Experiment gives unstrained CuAl (C2/m) a volume of 14.03 Å³/atom (diffraction). We ran PET-OMAD-S (machine-learned potential) on hexagonal CuAl intermetallic (space group P6̄m2, hexagonal) (-0.75% uniaxial deformation along [0001]) and found that its volume is 13.2 Å3/atom. When tetragonal K₂CdF₂Cl₂ (space group P4/mmm, tetragonal) is calculated with rev-vdW-DF2, the volume is 25.7 Å3/atom. In experiments on unstrained BaCoF4 (Cmc21), the volume is 15.02 Å³/atom (diffraction). When orthorhombic BaCoF₄ (barium cobalt fluoride) (space group Cmc2₁, orthorhombic) (-0.5% (001) biaxial strain) is calculated with DFT (PBEsol), the volume is 14.5 Å3/atom. When monoclinic Pb₆S₃SeTe₂ (space group C2/m, monoclinic) is calculated with rev-vdW-DF2, the volume is 30.8 Å3/atom.